First-principles data

FeCoNi2B2 [Fmm2] by MACE-MPA-0 (machine-learned potential) → atomic volume 8.8 Å³/atom
antifluorite Na2O by DFT (PBEsol) → atomic volume 14.1 Å³/atom; vs expt.: volume 14.25 Å³/atom (diffraction)
Al2 Ga1 P3 [I-4m2, No. 119] by PET-OMAD-S (machine-learned potential) → atomic volume 20.3 Å³/atom
H4 Li3 Na1 [Pm-3m, No. 221] by vdW-DF-cx → atomic volume 10.0 Å³/atom
HfMoO5 [Pm] by r2SCAN meta-GGA → atomic volume 13.5 Å³/atom
Be2 Co4 Ga1 Ge1 [R-3m, No. 166] by DFT (PBEsol) → atomic volume 10.1 Å³/atom
Hg1 Te1 [F-43m, No. 216] by DFT-LDA → atomic volume 33.7 Å³/atom; vs expt.: volume 34.01 Å³/atom (diffraction)
Ni3 Pd2 [C2/m, No. 12] by EAM (force field) → atomic volume 12.7 Å³/atom
Co1 Cu2 Ni5 [Pm, No. 6] by EAM (force field) → atomic volume 11.1 Å³/atom
As2 Ga1 In2 Sb1 [Imm2, No. 44] by DFT (PBEsol) → atomic volume 28.3 Å³/atom
zinc-blende ZnS [F-43m] by PET-OMat-S (machine-learned potential) → atomic volume 20.2 Å³/atom; vs expt.: volume 19.78 Å³/atom (diffraction)
CaBe2Ge2 [P4/nmm] by MACE-MPA-0 (machine-learned potential) → atomic volume 16.1 Å³/atom; vs expt.: volume 16.03 Å³/atom (diffraction)
orthorhombic ZnGeN2 [Pna21] by DFT-LDA → atomic volume 11.0 Å³/atom; vs expt.: volume 11.40 Å³/atom (diffraction)
O4 Sc1 Ta1 [Cmc21, No. 36] by revPBE → atomic volume 13.3 Å³/atom
Ge1 Hg2 Li4 Mg1 [R3m, No. 160] by DFT (PBEsol) → atomic volume 17.1 Å³/atom
ZrTiSnSe6 [Cm] by PBE+D3(BJ) → atomic volume 23.8 Å³/atom
MgSiN2 [R3m] by PET-OMAD-S+D3(BJ) (machine-learned potential) → atomic volume 10.7 Å³/atom
Ce1 O3 Sr1 [P3m1, No. 156] by PBE+D3 → atomic volume 15.4 Å³/atom
W2Se3S [Cm] by CHGNet 0.3.0+D3(BJ) (machine-learned potential) → atomic volume 19.3 Å³/atom
Sc2Ge4TaNbO16 [C2] by DFT (PBEsol) → atomic volume 10.0 Å³/atom
wurtzite CdSe [P63mc, No. 186] by PBE+D4 → atomic volume 29.0 Å³/atom; vs expt.: volume 28.05 Å³/atom (diffraction)
Cd2STe [R3m] by Stillinger-Weber (force field) → atomic volume 29.1 Å³/atom
C1 Hf4 N3 [C2/m, No. 12] by DFT (PBEsol) → atomic volume 11.6 Å³/atom
Pb4 S3 Te1 [Pm-3m, No. 221] by revTPSS → atomic volume 28.5 Å³/atom